{"compound": "Cs₂AgLuI₆", "space_group": "Fm-3m", "method": "r2SCAN+rVV10", "computed E_g^dir [eV]": 2.83}
{"compound": "ScGaO3", "space_group": "P63/mmc", "method": "HSE06 hybrid DFT", "computed E_g^dir [eV]": 4.82}
{"compound": "CsPaO3", "space_group": "Pm-3m", "method": "HSE06 hybrid DFT", "computed E_g^dir [eV]": 4.93}
{"compound": "AsTeBr", "space_group": "C2/m", "method": "HSE06 hybrid DFT", "computed E_g^dir [eV]": 1.53}
{"compound": "K₂AgCoF₆", "space_group": "R-3", "method": "HSE06 hybrid DFT", "computed E_g^dir [eV]": 4.02}
{"compound": "strontium nitride chloride (Sr₂NCl)", "space_group": "R-3m", "method": "HSE06 hybrid DFT", "computed E_g^dir [eV]": 2.92}
{"compound": "TiGe₂TeF₆", "space_group": "Amm2", "method": "HSE06 hybrid DFT", "computed E_g^dir [eV]": 1.64}
{"compound": "Ba₂MgB₂S₆", "space_group": "R-3m", "method": "HSE06 hybrid DFT", "computed E_g^dir [eV]": 1.62, "mass density [g cm⁻³]": 3.41, "E_compound − E_competing phases [meV/atom]": 86}
{"compound": "Zn₂SbBF₄", "space_group": "Pna2₁", "method": "HSE06 hybrid DFT", "computed E_g^dir [eV]": 3.45}
{"compound": "BaSrCaSeO₆", "space_group": "F-43m", "method": "HSE06 hybrid DFT", "computed E_g^dir [eV]": 4.48}
{"compound": "CdBeSiO₄", "space_group": "I-4", "method": "HSE06 hybrid DFT", "computed E_g^dir [eV]": 5.38}
{"compound": "AgAuO₃", "space_group": "Cc", "method": "HSE06 hybrid DFT", "computed E_g^dir [eV]": 2.11, "computed E_g (with SOC) [eV]": 1.78}
{"compound": "Ba6P2NCl3", "space_group": "C2/m", "method": "HSE06 hybrid DFT", "computed E_g^dir [eV]": 1.79}
{"compound": "Cu₂BeSnS₄", "space_group": "I-42m", "method": "HSE06 hybrid DFT", "computed E_g^dir [eV]": 1.16, "computed E_g (with SOC) [eV]": 1.15}
{"compound": "NaUO₃F", "space_group": "R3m", "method": "HSE06 hybrid DFT", "computed E_g^dir [eV]": 4.20}
{"compound": "mercury(II) bromide iodide (HgIBr)", "space_group": "Pmmn", "measured": "HgIBr (alloy, Cmc21): band gap 2.7 eV (approximate absorption edge from UV-vis diffuse reflectance)", "method": "r2SCAN+rVV10", "computed E_g^dir [eV]": 1.31}